## HgSnZn2Te4 (mercury tin zinc telluride) in I-4
HSE12+SOC results
theoretical direct band gap: 1.603 eV
hole effective mass (harmonic mean over directions): 0.652 m_e

## intermetallic TiCr2 in Fd-3m, uniaxial strain ε = +0.5% along [111]
EV93 results
mean density of states in a window of roughly ±0.2 eV centred on E_F: 0.522 states/eV per atom

## BaSr2GaO (barium strontium gallium oxide) in P4/mmm
SOGGA results
remark: without LO-TO splitting
highest Γ-point phonon frequency: 235 cm-1

## β-Lu2Si2O7
HSE06 results
theoretical direct band gap: 6.507 eV
lab value: optical gap = 7.15 eV (10 K, exciton peak in synchrotron VUV luminescence excitation)

## YScIn2N4 (yttrium scandium indium nitride) in I-4m2
LDA results
theoretical direct band gap: 1.234 eV

## BaTe3 (barium telluride) in C2/m
LDA results
ΔE_f: -0.89 eV/atom

## MnO (manganese oxide) in Cmc21, under biaxial strain of -3% in the (001) plane
TASK results
largest local spin magnetic moment μ_spin: 4.467 μB
lab value: unstrained MnO (Fm-3m): ordered moment = 5 μB (for Mn, neutron diffraction)

## cubic perovskite CsCaCl3
r2SCAN results
ΔE_f: -2.61 eV/atom

## YSbO2F2 in P-4m2
r2SCAN results
volume: 13.6 Å³ per atom

## intermetallic LaPt2Cd2 in I4/mmm
MACE-MPA-0 (machine-learned potential) results
elastic constant C44: 7.01 GPa
ν_H: 0.413
aggregate compressional wave velocity V_P: 3.042 km s⁻¹
polycrystalline shear wave velocity: 1.172 km s⁻¹
Debye temperature from elastic constants: 140.0 K

## intermetallic HfFeGa5 in P4/mmm
HSE06 results
elastic constant C33: 205.5 GPa
elastic constant C44: 65.87 GPa
ν_H: 0.268
aggregate compressional wave velocity V_P: 4.925 km s⁻¹
polycrystalline shear wave velocity: 2.774 km s⁻¹
Debye temperature from elastic constants: 366.2 K

## hexagonal BaBr2
optB88-vdW results
volume: 34.8 Å³ per atom
lab value: BaBr2 (Pnma): volume = 33.90 Å³/atom (diffraction)

## Ba2Ir2CuRhB4 in C222
PET-OMat-S (machine-learned potential) results
ΔE_f: -0.32 eV/atom

## InGaAsBi in P3m1
PET-OMAD-S (machine-learned potential) results
elastic constant C44: 16.52 GPa
ν_H: 0.313
aggregate compressional wave velocity V_P: 3.327 km s⁻¹
polycrystalline shear wave velocity: 1.735 km s⁻¹
Debye temperature from elastic constants: 186.3 K

## Zn2Ge2P3Bi in C2
N12-SX results
theoretical direct band gap: 1.368 eV

## W2Se3Te in P3m1, -1.5% biaxial strain in the (0001) plane
r2SCAN+rVV10 results
theoretical direct band gap: 1.387 eV